First-principles data

Crystal  Symmetry  Case  Method  Remark  Result  measured
hexagonal Ge2Sb2Te5  -  -  PET-OMat-S (machine-learned potential)  doubtful: it includes the strain energy of another functional's geometry  ΔHf -0.11 eV/atom  formation enthalpy = -96.16 kJ/mol (layered tetradymite-like, 298 K, silver-saturated, extrapolated from 455-505 K, EMF of galvanic cells)
LaLuO3  #156  (0001) biaxial strain, ε∥ = +2.4%, ε⊥ = 0  HSE06@PBE  -  theoretical Eg (direct) 5.718 eV  unstrained LaLuO3 (perovskite, Pnma): optical gap = 5.6 eV
Ga3AlN4  #156  +1% biaxial strain parallel to (10-10)  WC  doubtful: it includes the strain energy of another functional's geometry  energy relative to the unstrained structure -3.855 meV atom⁻¹  -
Ba2Ag2CTe  #187  -  PET-OMat-S (machine-learned potential)  without LO-TO splitting  maximum zone-center phonon frequency (no LO-TO splitting) 180 1/cm  -
TaSiC2  #186  -  r2SCAN meta-GGA  -  density of states at the Fermi level 0.330 states/eV per atom  -
MgMn4O8  #166  spin-unpolarized  DFT (PBE)  doubtful  density of states within about 0.4 eV of the Fermi energy 1.245 states/eV per atom  -
LaBiAl2O6  #155  -  SevenNet-0+D3(BJ) (machine-learned potential)  -  ΔHf -2.83 eV/atom  -
InScZnO4  #160  -  DFT (PBEsol)  -  hole effective mass (harmonic mean over directions) 1.922 mₑ; G_Hill 53.22 GPa; polycrystalline Young's modulus (Hill) 143.4 GPa; C11 248.6 GPa; C12 155.6 GPa  -
MoP  #194  -  PET-OMat-S (machine-learned potential)  -  volume 14.5 Å^3/atom  MoP (P-6m2): volume = 14.35 Å³/atom (diffraction)
SnSiO4  #69  under 6 GPa pressure  WC  -  theoretical E_gap 2.67 eV  -
Nb2O5  #59  -  DFT (PBEsol)  -  crystal density 4.547 g/cc; mean NN distance 1.862 Å; a-axis lattice constant 3.817 Å; lattice parameter b 12.90 Å; c-axis lattice parameter 3.943 Å; average distance from the Nb site to its 5 nearest neighbors 1.962 Å  Nb2O5 (phase not stated): density = 4.47 g/cm³ (theoretical (fully dense))
NaCl-type ScS  -  -  DFT-LDA  -  density of states within about 0.2 eV of the Fermi energy 0.481 states/eV per atom; ⟨vF⟩ 7.839 10⁵ m/s  -
ScNbSi4  #139  -  AM05  -  volume 17.0 Å^3/atom  -
β-SnSe  -  -  r²SCAN+rVV10  -  ΔHf -0.46 eV/atom  formation enthalpy = -94.5 kJ/mol, or -0.49 eV/atom (β, 298 K)
TiTa  Cmmm  -  r2SCAN meta-GGA  -  density of states within about 0.2 eV of the Fermi energy 1.621 states/eV per atom; ⟨vF⟩ 3.762 10⁵ m/s  -
ZrSnS4  #12  -  vdW-DF-cx  doubtful: it includes the strain energy of another functional's geometry  ΔHf -1.06 eV/atom  -
In2GaP3  #44  -1.6% strain applied along the [001] axis  r2SCAN meta-GGA  -  distance from gallium to the furthest atom in its first coordination sphere 2.407 Å  -
InFeNiO4  #160  -  MACE-MPA-0 (machine-learned potential)  -  lowest q = 0 optical phonon frequency ν_opt (minus sign if imaginary) 92.54 1/cm  -
La6AlPb  #123  -  DFT (PBEsol)  -  density of states within about 0.2 eV of the Fermi energy 1.384 states/eV per atom  -
LiSbSe2  I41/amd  -  DFT (PBEsol)  -  volume 22.4 Å^3/atom  -
TiTaSi2  #187  -  DFT (PBEsol)  without LO-TO splitting  maximum zone-center phonon frequency (no LO-TO splitting) 416 1/cm  -
B8N7P  #42  -  HSE06@PBE  -  theoretical E_gap 2.93 eV  -
RuMo2Pd  #123  keeping the RuFe2Pd lattice  DFT (PBEsol)  -  density of states within about 0.4 eV of the Fermi energy 1.287 states/eV per atom  -
LaCoSi2O7  #67  -  PBE+U  -  a-axis lattice constant 8.045 Å; lattice parameter b 14.09 Å; c-axis lattice parameter 4.505 Å  -
RuPdGe2  #4  -1.2% biaxial strain parallel to (001)  DFT (PBE)  -  volume 15.0 Å^3/atom  -
Sc3BAlN5  #8  -  DFT (PBEsol)  -  hole effective mass (harmonic mean over directions) 0.610 mₑ; G_Hill 94.90 GPa; polycrystalline Young's modulus (Hill) 243.2 GPa; VRH Poisson's ratio 0.281; vL (polycrystal) 8.938 km s⁻¹  -
NiCu2Zn  #123  +1.5% strain applied along the [001] axis  r2SCAN meta-GGA  doubtful  ⟨vF⟩ 6.386 10⁵ m/s  -
KBiHf2O6  Amm2  started as Cm  r2SCAN meta-GGA  doubtful: it includes the strain energy of another functional's geometry  ΔHf -2.97 eV/atom  -
SiGe  #53  -2% biaxial strain parallel to (001)  Tersoff (force field)  without LO-TO splitting  maximum zone-center phonon frequency (no LO-TO splitting) 533 1/cm  Si0.5Ge0.5 (diamond-type random alloy, Fd-3m): highest zone-centre phonon = 490 cm⁻¹ (film, 300 K, Raman scattering)
YMo6S8  #148  -  PW91  doubtful  density of states within about 0.4 eV of the Fermi energy 0.278 states/eV per atom  -
W3MoO12  #123  -  DFT-LDA  -  a-axis lattice constant 7.571 Å; c-axis lattice parameter 3.786 Å; crystal density 6.423 g/cc; mean NN distance 1.891 Å; shortest O nearest-neighbour distance 1.887 Å; distance from oxygen to the furthest atom in its first coordination sphere 1.899 Å  -
BeCe2As2Te  #187  under 1.5 GPa pressure  DFT (PBEsol)  -  volumetric strain -3.210 %  -